Calculated properties

Calculations on Zn3V in Pm-3m, No. 221 with DFT (PBE) yield a DOS near E_F (about ±0.2 eV) of 0.510 states/eV per atom, a mean Fermi velocity ⟨v_F⟩ of 3.547 10⁵ m/s, a direction-averaged Drude plasma frequency of 3.834 eV and a ρ × λ (directional average) of 14.62 10⁻¹⁶ Ω m².

Calculations on Al4Hf3C6 in R-3m (-0.75% biaxial strain in the (0001) plane) with DFT (PBEsol) yield a strain along the (0001) plane normal of 0.329 %.

Calculations on fcc Ir in Fm-3m with DFT (PBE) yield a DOS near E_F (about ±0.2 eV) of 0.951 states/eV per atom, a mean Fermi velocity ⟨v_F⟩ of 7.723 10⁵ m/s, a polycrystalline shear modulus in the Voigt-Reuss-Hill approximation of 208.4 GPa, a Hill-averaged Young's modulus of 519.3 GPa, an elastic tensor component C11 of 546.1 GPa and an elastic tensor component C12 of 238.0 GPa. In the lab, it shows a shear modulus of 210 GPa (fcc), a Young's modulus of 517 GPa, a C11 of 580 GPa (fcc, 298 K) and a C12 of 242 GPa (single crystal, 300 K).

With DFT (PBEsol), we obtain for HfAu2 in I4/mmm (at 2 GPa) a volumetric strain of -1.096 %.

With WC, we obtain for Al2GaInO6 in R3, No. 146 (ε_biax = +2.4% in the (0001) plane, all other strains zero) a hole eff. mass (directional harmonic avg.) of 2.232 m_e.

Calculations on Ga3In2P5 in R3m, No. 160 with DFT (PBE) yield a hole eff. mass (directional harmonic avg.) of 0.213 m_e.

Calculations on ZrCo2Si2 in I4/mmm, No. 139 (biaxial ε_∥ = +3%, (001) plane) with DFT (PBEsol) yield a volume per atom of 14 A^3/atom.

Calculations on a two-dimensional crystal of V2NiO6 (biaxially strained in plane by +1%) with DFT (PBEsol) yield an electron affinity of 5.3 eV.

With PBE+D3(BJ), we obtain for SnCdO3 in Cm, No. 8 a volume per atom of 13 A^3/atom.

With DFT (PBEsol), we obtain for Zn2MgO3 in I-4m2, No. 119 (biaxial ε_∥ = +2.4%, (001) plane) (remark: without LO-TO splitting) a highest-frequency Γ mode without LO–TO splitting of 551 1/cm.

Calculations on W3MoS8 in Imm2 (-1% uniaxial strain along [100]) with PBE+D3(BJ) yield a hole eff. mass (directional harmonic avg.) of 0.675 m_e, a strain-induced change in total energy of 1.392 meV per atom and a σ_uniaxial (tensile > 0) of -2.457 GPa.

Calculations on Mg2GePBr3 in P4/mmm, No. 123 with DFT-LDA (remark: doubtful) yield a DOS near E_F (about ±0.2 eV) of 0.123 states/eV per atom.

Calculations on LaYAl2O6 in I-42m with HSE06@PBE yield a calculated bandgap energy of 5.5 eV.

Calculations on LaNaS2 in R-3m, No. 166 with PBE+D3(BJ) (remark: doubtful: it includes the strain energy of another functional's geometry) yield a relative energy E_rel (reference: I41/amd structure) of -3.99 meV per atom.

Calculations on rutile SnO2 in P4_2/mnm, No. 136 (biaxial ε_∥ = +1%, (001) plane) with DFT (PBE) yield a volume per atom of 13 A^3/atom. Measurements on unstrained SnO2 (P42/mnm) find a volume of 11.91 Å³/atom (diffraction).

Calculations on Zn5SeTe4 in Imm2, No. 44 (ε_biax = +2.25% in the (001) plane, all other strains zero) with DFT (r2SCAN) yield a mean nearest-neighbour distance of 2.610 Å, a minimum first-shell coordination distance d_min of Zn of 2.504 Å and a maximum first-shell bond length around zinc of 2.698 Å.

With MACE-MPA-0 (machine-learned potential), we obtain for HfNb3O8 in R-3m (remark: without LO-TO splitting) a highest-frequency Γ mode without LO–TO splitting of 541 1/cm.

With HSE03, we obtain for Cd4PTe2Br in Pmm2, No. 25 (+1.6% [100] uniaxial strain) a calculated bandgap energy of 0.9 eV.

Calculations on Co2IrTi in P4/mmm, No. 123 (biaxial ε_∥ = -0.5%, (110) plane) with DFT (PBEsol) yield a DOS near E_F (about ±0.2 eV) of 1.046 states/eV per atom, a mean Fermi velocity ⟨v_F⟩ of 3.148 10⁵ m/s, a strain-induced change in total energy of 1.179 meV per atom and an average in-plane stress (tensile positive) of -2.712 GPa.

With DFT (PBE), we obtain for Ni9Co3Y2P7 in P-6, No. 174 a heat of formation of -0.8 eV/atom.

With rigid-ion Morse (force field), we obtain for Al3ScO6 in R3, No. 146 (+3.6% [0001] uniaxial strain, lateral dimensions fixed) (remark: without LO-TO splitting) a highest-frequency Γ mode without LO–TO splitting of 833 1/cm.

With DFT (PBE), we obtain for AlTa in P4/mmm, No. 123 a mean Fermi velocity ⟨v_F⟩ of 5.486 10⁵ m/s.

With GLLB-SC, we obtain for Cs2Ge2Br3I3 in Cm, No. 8 (biaxial ε_∥ = -3.6%, (001) plane) a hole eff. mass (directional harmonic avg.) of 0.126 m_e.

Calculations on Ge2Si in P3m1 with GFN1-xTB (tight binding) yield a calculated bandgap energy of 0.3 eV.